Computed values

hexagonal SrNiSi (#187) / DFT (r2SCAN) / net spin moment: 0.00 μ_B/atom
hexagonal BaSrMn2O6 (#194) / PBEsol+DMFT at 600 K with no U on the anions, paramagnetic, at long wavelengths / long-wavelength index of refraction from dynamical mean-field theory: 2.61
cubic Mg4P6N12S (#217) / DFT (r2SCAN) / B0: 153 GPa
rhombohedral Sb3Te2 (#166) / r2SCAN+rVV10, from the Fermi surface / mean plasma energy ħω_p: 5.02 eV
tetragonal Sc4NiAu3 (#123), (2 1 4) surface, non-spin-polarized / DFT (r2SCAN) / surface energy γ: 1.33 J m⁻²
cubic YRh3C (#221), (1 1 1) surface / DFT (r2SCAN) / surface energy γ: 1.86 J m⁻²
trigonal AgScSe2 (#164) / hybrid DFT (HSE06) / HSE06 maximum zone-center phonon frequency without the non-analytical term correction: 276 cm-1 / HSE06-calculated scattering efficiency S of the strongest Raman band above 50 cm⁻¹: 1673.1 10⁻⁹ per cm and steradian / total Raman dS/dΩ (HSE06, non-LO modes with ω > 50 cm⁻¹): 2694.1 10⁻⁹ per cm and steradian / HSE06 area fraction of the strongest peak in the Raman spectrum: 62 % / frequency of the highest-intensity Raman-active mode at the HSE06 level: 177 cm-1
Ba2HfTiO6 (P4mm), (001) surface / DFT (r2SCAN) (remark: may be polar) / surface energy γ: 1.30 J m⁻²
D022 TaAl3 (I4/mmm) / DFT (r2SCAN) / ΔEf: -0.37 eV atom⁻¹ [expt.: formation enthalpy -95.3 kJ/mol (298 K, Knudsen effusion mass spectrometry)]
tetragonal BiAl2Se4 (#126) / r2SCAN+rVV10 / lattice thermal conductivity along the most conductive direction at 300 K (BTE, r2SCAN): 4.91 W/(m·K)
Ag2AlBSe4 (I-4) / r2SCAN+rVV10 with the gap of HSE06, with independent particles / highest principal refractive index n_max (1550 nm): 2.64
orthorhombic LiInSnO4 (#74), (0 1 1) surface / DFT (r2SCAN) / surface energy γ: 1.45 J m⁻²
Ag2SnTe2S (Cmc21), (100) surface / DFT (r2SCAN) / surface energy γ: 0.11 J m⁻²
tetragonal Fe5Co4 (#139) / DFT (r2SCAN) / G: 112 GPa / Young's modulus E: 282 GPa
Mn2Fe3Al4 (P-3m1) / r2SCAN+DMFT at 600 K with a fixed double counting / resistivity change with the assumed scattering rate scaled by 0.1: 5 % / paramagnetic PF (DMFT, 600 K): 0.0 μW/(cm K²) / electronic thermal conductivity at 600 K from DMFT: 9.27 W/(m·K)
tetragonal HfCo2B2 (#139) / DFT (r2SCAN) / ΔEf: -0.63 eV atom⁻¹
monoclinic Hf8ON2 (#12), (1 1 1) surface / DFT (r2SCAN) / work function φ: 3.32 eV
cubic Rb2TlSbBr6 (#225) / hybrid DFT (HSE06) / theoretical bandgap energy: 1.25 eV
Li2BaGeSe4 (I-42m) / hybrid DFT (HSE06) / largest principal value of the lattice thermal conductivity tensor at 300 K (HSE06, phonon BTE): 2.19 W/(m·K)
orthorhombic ZrAs2 (#62) / G0W0@r2SCAN / hot-electron lifetime at 2 eV (G0W0): 13.4 fs / electron λ_inel (2 eV, G₀W₀): 4.5 nm / electron λ_inel (5 eV, G₀W₀): 0.7 nm / G0W0 hole lifetime at 2 eV: 18.2 fs / inelastic scattering length of holes at 2 eV in the G0W0 approximation: 5.9 nm
rhombohedral CdZnSeS (#160) / HSE06+D3 / theoretical Eg (direct): 2.29 eV / crystallographic density Dx: 5.15 g cm⁻³ / energy relative to competing phases: 34 meV per atom [expt.: Cd0.5Zn0.5S0.5Se0.5 (wurtzite, P63mc): band gap 2.43 eV (film, 300 K, optical transmission)]
NaGaP (C2/m) / DFT (r2SCAN) / r2SCAN-BTE κl ∥ a at 300 K: 6.51 W/(m·K) / κL along b at 300 K (r2SCAN, phonon BTE): 7.24 W/(m·K) / lattice thermal conductivity along [001] at 300 K obtained by solving the BTE with r2SCAN force constants: 3.12 W/(m·K) / phonon mean free path at 50% cumulative lattice thermal conductivity at 300 K (BTE, r2SCAN): 36.8 nm / average lattice thermal conductivity κL at 300 K without isotope scattering (Boltzmann transport equation, r2SCAN): 5.57 W/(m·K) / r2SCAN BTE 4ph share of heat-carrying phonon scattering at T = 300 K: 8.0 %
orthorhombic Li2NiF4 (#74) / r2SCAN+U / crystallographic density Dx: 3.49 g cm⁻³ / energy relative to competing phases: 6 meV per atom [expt.: Li2NiF4 (inverse spinel, Fd-3m): density 3.44 g/cm³]
grattarolaite (Fe3O3(PO4)) (R3m) / Boltzmann equation in the hybrid HSE06 (remark: without scattering by spins) / ratio of maximum to minimum directional lattice thermal conductivity at 300 K from the Boltzmann transport equation with HSE06: 1.00 / lowest directional lattice thermal conductivity at 300 K from the Boltzmann transport equation with HSE06: 5.21 W/(m·K) / κl,avg (HSE06, T = 300 K): 5.21 W/(m·K)
tetragonal Ti5Ru3 (#123) / DFT (r2SCAN) / crystallographic density Dx: 7.53 g cm⁻³ / energy relative to competing phases: 8 meV per atom / energy of cohesion: 5.93 eV atom⁻¹ / density of states at the Fermi level: 0.65 per eV per atom
rhombohedral Cs2AgCd (#160) / linear response in r2SCAN / electron-phonon coupling constant λ: 0.30
SnBi (I-4m2) / Eliashberg theory (on r2SCAN's linear response, with PBEsol's spin-orbit correction) / γ (r2SCAN, with SOC correction if any): 5.85 mJ/(mol K²) / anisotropic Migdal–Eliashberg critical temperature Tc (r²SCAN, SOC-corrected where applicable): 6.1 K / electron-phonon coupling constant λ: 1.36 / superconducting Tc within the isotropic approximation to Eliashberg theory: 6.0 K / spread of the SC gap Δ(k) over the FS (r2SCAN, incl. any SOC correction): 33 % / intrinsic London penetration depth from r²SCAN, with any correction for spin-orbit coupling: 45 nm
Os2Ge3 (P-4c2) / DFT (r2SCAN) / ε∞ (r2SCAN): 20.96
cubic Pd7Cu (#225), (1 1 1) surface / DFT (r2SCAN) / surface energy γ: 1.54 J m⁻²
rhombohedral CdAlSbSe (#160) / HSE06+D3 / theoretical bandgap energy: 1.36 eV
hexagonal KCuSe (#194) / hybrid DFT (HSE06) / theoretical Eg (direct): 1.42 eV
orthorhombic Ti5B6 (#65) / DFT (r2SCAN) / G: 218 GPa / Young's modulus E: 495 GPa